Calculated properties

GGA-PBEsol gives the (112̄0) surface of α-GeTe (12.7 Å thick layer) an ionization potential (IP) of 4.81 eV.

GGA-PBEsol gives Sb incorporated on the Zn sublattice (Sb_{Zn}) (site 2 of 2) in orthorhombic ordered Mg₀.₂₅Zn₀.₇₅Te in Pmm2 (site fraction 1/12) an energy of substitution of 2.61 eV.

revTPSS gives the (100) surface of tetragonal ordered Sn₀.₅Ge₀.₅O₂ in P4̄2₁m (9.2 Å thick layer) an electron affinity χ of 6.07 eV.

GGA-PBE predicts that a neutral Li interstitial defect (Liᵢ) in rhombohedral ordered In₀.₇₅Ga₀.₂₅P in R3m (32 atoms per supercell) has a computed largest gap near E_F of 0.603 eV and a computed E_LUMO − E_HOMO of 0.000 eV. When In0.75Ga0.25P (P63mc) is measured, the band gap is 1.6 eV (nanostructure, 10 K, photoluminescence assigned to band-to-band emission).

r²SCAN gives Mn incorporated on the Mo sublattice (Mn_{Mo}) in hexagonal NbMoN₂ in P6̄m2 (site fraction 1/9) a N(E) within ~0.4 eV of E_F of 0.365 states/eV per atom, a near-E_F spin polarization of -1.10 %, a total spin moment m_s of the cell of 4.175 Bohr magnetons and a max. atomic spin moment m_s of 3.898 Bohr magnetons.

revPBE gives tetragonal Co₂HfSi₂ in I4/mmm a N(E) within ~0.4 eV of E_F of 0.594 states/eV per atom.

GGA-PBEsol predicts that monoclinic ordered Ta₀.₅Nb₀.₅N in Pc has a Hill-averaged shear modulus G_H of 260.2 GPa, an E_VRH of 626.1 GPa, an ω_max(Γ) of the simulation cell of 600.8 cm^-1, an excess enthalpy over a mechanical mixture of I41md NbN and I41md TaN of -3.180 meV/atom, a polycrystalline Poisson's ratio ν (Hill average) of 0.203 and an aggregate compressional wave velocity V_P of 7.704 km s⁻¹.

GGA-PBE predicts that monoclinic W₂Mo₅ in C2/m has an a-axis length of 9.514 Å, a lattice constant b of 4.474 Å, a c of 5.252 Å, a crystal density of 12.65 g/cm³, a mean nearest-neighbor separation of 2.739 Å and a cell angle beta (conventional cell) of 95.69 degrees.

MACE-MPA-0 (machine-learned potential) gives a neutral P vacancy (V_{P}) in trigonal BaCd₂P₂ in P3̄m1 (30-atom simulation cell, with respect to the elemental phases) a formation enthalpy of 1.82 eV.

r²SCAN predicts that the (010) surface of orthorhombic TiMo in Cmmm (9.2 Å thick layer) (remark: doubtful: it includes the strain energy of another functional's geometry) has a specific surface energy of 2.34 J/m².

DFT-LDA gives cubic Cr₆CdGe in Pm3̄ a N(E) within ~0.4 eV of E_F of 0.748 states/eV per atom.

GGA-PBE predicts that monoclinic BaN₂ in C2/c has a N(E) within ~0.2 eV of E_F of 0.448 states/eV per atom.

GGA-PBEsol predicts that orthorhombic CoFe in Imma has a N(E) within ~0.2 eV of E_F of 0.693 states/eV per atom, an average Fermi velocity of 3.779 10⁵ m/s, a near-E_F spin polarization of -56.99 % and a max. atomic spin moment m_s of 2.627 Bohr magnetons. As measured, CoFe (Pm-3m) has an ordered moment of 2.8 μB (for Fe, ordered alloy, approximate, neutron diffraction and magnetization).

PW91 predicts that the (001) surface of ZrPt in Cmcm (12.8 Å film) has a N(E) within ~0.2 eV of E_F of 0.718 states/eV per atom.

GGA-PBE predicts that a neutral Al vacancy (V_{Al}) in rhombohedral BiFe₂AlO₆ in R3 (40 atoms per supercell) has a total spin moment m_s of the cell of 3.012 Bohr magnetons and a max. atomic spin moment m_s of 3.591 Bohr magnetons.

HSE06@PBE predicts that Se incorporated on the S sublattice (Se_{S}) (site 2 of 3) in triclinic K₃Na₃B₂S₆ in P1̄ (site fraction 1/12) has a computed largest gap near E_F of 3.670 eV and a computed E_LUMO − E_HOMO of 3.670 eV.